Calculated properties

At the PBE+U level, VMnCdO4 in Cmcm shows a mean atomic volume of 13.7 Å3/atom.
According to HSE06@PBE, wurtzite boron nitride has a theoretical E_g of 6.60 eV. In the lab, BN (hexagonal, P63/mmc) shows a band gap of 6.4 eV (approximate).
At the PBE level, rhombohedral lanthanum gallium oxide shows a heat of formation of -2.61 eV/atom.
According to PW91, Ti3ZrSi3Ge in Pm (+1.5% equibiaxial strain in (010)) has a density of states within about 0.2 eV of the Fermi energy of 0.328 states/eV per atom.
According to PBEsol, Mg2TlAlCl8 in Cmmm (at 0.5 GPa) (remark: doubtful) has a directional harmonic mean hole mass ⟨1/m_h*⟩⁻¹ of 0.604 m_e.
At the PBEsol level, Al5Ni3 in P4/mmm (-2% equibiaxial strain in (001)) (remark: doubtful: the k-mesh, or the interpolation on it, may be too coarse) shows a density of states within about 0.2 eV of the Fermi energy of 0.265 states/eV per atom.
At the PET-MAD-S 1.6 (machine-learned potential) level, WMo2S9 in P-3m1 shows a C44 of 60.79 GPa.
According to revPBE, B2 ruthenium monoaluminide (external pressure of 4 GPa) has a density of states within about 0.2 eV of the Fermi energy of 0.780 states/eV per atom and a Fermi velocity averaged over the Fermi surface of 5.633 10⁵ m/s.
According to LDA, AlB4N3As2 in Cm (at 4 GPa) has a theoretical E_g of 0.00 eV.
At the PBE level, Sn2Cu3Ag3 in R-3m shows a heat of formation of 0.08 eV/atom.
According to PBE, MgZn3Cd2O6 in Cm (+1% biaxial strain in the (100) plane) has a length of lattice vector a of 12.36 Å, a b of 3.430 Å, a c-axis lattice parameter of 8.111 Å, a density ρ of 5.399 g cm⁻³, an average nearest-neighbor distance of 2.039 Å and a min. Cd–1NN distance of 2.202 Å.
At the PBE level, WGeSi in I4mm shows a density of states within about 0.2 eV of the Fermi energy of 0.179 states/eV per atom and a Fermi velocity averaged over the Fermi surface of 4.708 10⁵ m/s.
According to PBEsol, VNb2TaO10 in Pm (external pressure of 12 GPa) has a longest O bond length in the first coordination shell of 2.151 Å and a relative volume variation of -5.886 %.
At the SevenNet-0 (machine-learned potential) level, ordered Hf0.5Ti0.5N in P4/mmm shows a heat of formation of -1.78 eV/atom.
At the LAK level, VMg2O4 in Fd-3m (spin-restricted) (remark: doubtful: it includes the strain energy of another functional's geometry) shows an energy relative to the solution obtained from ferromagnetic initial spins of 499.1 meV per V atom.
According to GFN1-xTB (tight binding), columbite titanium(IV) oxide has a mean atomic volume of 9.2 Å3/atom. In experiments on TiO2 (P42/mnm), the volume is 10.38 Å³/atom (diffraction).